Crystal & Space group & Case & observed & Method & Remark & Result \\
\hline
trigonal CsRbPtC2 & P3m1 & - & - & MACE-MPA-0 (machine-learned potential) & - & lowest optical phonon at the zone centre (negative if imaginary) 31.05 cm⁻¹ \\
ZrTi6Si4 & R-3m & - & - & OFR2 & - & density of states within about 0.4 eV of the Fermi level 0.954 states/eV per atom \\
tetragonal CaZn3In4N4 & I4mm & - & - & r²SCAN & - & density 6.250 g/cm³; mean distance to the nearest neighbour 2.191 Å; lattice constant a 4.454 Å; lattice constant c 20.13 Å; mean distance from Ca to its 5 nearest neighbours 2.268 Å; mean distance from Zn to its 5 nearest neighbours 2.240 Å \\
α-Ta5Si3 & I4/mcm & Fe substituting for Ta (site 3 of 3), 10% Fe & - & HSE06 & - & density of states within about 0.4 eV of the Fermi level 0.279 states/eV per atom; spin polarisation near the Fermi level 3.60 %; net spin moment of the cell 3.598 μB; largest spin moment on one atom 3.336 μB \\
In2Ga3PSb4 & R3m & (11-20) surface, 4.3 Å film & - & PBEsol & - & ionization energy 5.0 eV \\
Co5NiIn2 & I4/mmm & - & - & PBEsol & - & density of states within about 0.4 eV of the Fermi level 1.440 states/eV per atom; spin polarisation near the Fermi level -75.78 %; largest spin moment on one atom 1.389 μB \\
(010)-oriented monoclinic MnBSi surface & P21/m & 5.7 Å film & - & r²SCAN & doubtful & work function 4.6 eV \\
rhombohedral CaZrO3 & R-3 & - & CaZrO3 (Pm-3m): volume = 12.99 Å³/atom (diffraction) & HSE06 & - & volume 14 Å³ per atom \\
SrScSn & - & slab cut parallel to the (100) plane, about 7 Å thick (on the ordered crystal's own axes), with Zr for the outermost Sc & - & r²SCAN & - & computed band gap 0.0 eV \\
cristobalite-type GeO2 & P41212 & - & - & PBEsol & - & hole mass (harmonic mean over directions) 2.726 m_e \\
NiHgF6 & R-3 & - & - & r2SCAN-L & - & computed widest gap near the Fermi level 1.497 eV; computed gap between filled and empty levels 1.497 eV \\
(100)-oriented tetragonal Ag8Al surface & I4/mmm & 12.8 Å film & - & HISS & doubtful & work function 4.0 eV \\
orthorhombic Sc3CoAl5 & Amm2 & - & - & r²SCAN & - & lattice constant a 4.241 Å; lattice constant b 11.82 Å; lattice constant c 6.305 Å \\
U2Ni2Sn & P4/mbm & (100) surface, 13.3 Å film & - & BEEF-vdW & - & density of states within about 0.2 eV of the Fermi level 1.727 states/eV per atom; spin polarisation near the Fermi level 49.09 %; largest spin moment on one atom 1.747 μB \\
tetragonal ScGeO & P4/nmm & substitutional N impurity at the O site (NO), 1 in 8 & - & HSE06 & doubtful & substitution energy 3.8 eV \\
keatite (SiO2) & - & - & SiO2 (amorphous, glass): formation enthalpy = -903.49 kJ/mol & PBEsol & - & formation energy -2.8 eV per atom \\
cubic HfRhNi4 & F-43m & substitutional Pt impurity at the Rh site (PtRh), 1 in 4 & - & r²SCAN & - & density of states within about 0.4 eV of the Fermi level 1.157 states/eV per atom \\
HfNb2TiO8 & C2 & neutral O vacancy (next to 2 Nb and 1 Ti), 36-atom cell & - & r²SCAN & - & density of states within about 0.4 eV of the Fermi level 0.212 states/eV per atom; spin polarisation near the Fermi level 56.64 %; largest spin moment on one atom 0.440 μB \\
cubic VMnNiGa & F-43m & - & - & r²SCAN & doubtful: a missing or small moment may come from starting with too little spin, or none & energy of mixing from VMn2Ga and VNi2Ga in the Fm-3m structure 164.2 meV/atom \\
monoclinic MgPd7Sb2As2 & C2/m & - & - & PBEsol & doubtful: it relaxed to a cell whose proportions differ from the given one's by over 8% & lowest optical phonon at the zone centre (negative if imaginary) 29.40 cm⁻¹ \\
In3Ga5N8 & Pm & neutral N interstitial, 32-atom cell, from the pure elements & - & LDA & doubtful: it includes the strain energy of another functional's geometry & formation energy 2.9 eV \\
cubic Cu3AlTe4 & P-43m & substitutional Co impurity at the Al site (CoAl), 1 in 4 & - & PBEsol & doubtful & substitution energy 1.0 eV \\
LaScAl2 & P4/mmm & - & - & HSE06 & - & formation energy -0.5 eV per atom \\
tetragonal BeZnSe2 & P-4m2 & - & - & MN12-SX & - & computed widest gap near the Fermi level 3.502 eV; computed gap between filled and empty levels 3.502 eV \\